Simulation summary

Within r2SCAN, NbCr2 (I41/amd) is found to have a lattice parameter along the a axis of 4.885 Å, a cell parameter along the c axis of 6.923 Å, a crystal density of 7.915 g/cm^3, an average nearest-neighbor distance ⟨d_NN⟩ of 2.583 Å and a mean nearest-neighbour (NN) distance of niobium for a coordination number of 16 of 2.898 Å. Experimentally, NbCr2 (Fd-3m) has a density of 7.7 g/cm³.
Cs3Bi2Br9 perovskite (-1.5% biaxial strain in the (0001) plane) was studied in HSE06, where its lattice parameter along the a axis equals 8.028 Å, its cell parameter along the c axis equals 10.14 Å, its crystal density equals 4.506 g/cm^3, its average nearest-neighbor distance ⟨d_NN⟩ equals 3.061 Å, its shortest Br nearest-neighbour distance equals 2.729 Å and its longest Br bond length in the first coordination shell equals 2.992 Å. In experiments on unstrained Cs3Bi2Br9 (P-3m1), the density is 4.65 g/cm³. In experiments on unstrained Cs3Bi2Br9 (layered vacancy-ordered perovskite, P-3m1), a = 7.967, c = 9.842 Å (300 K, powder XRD).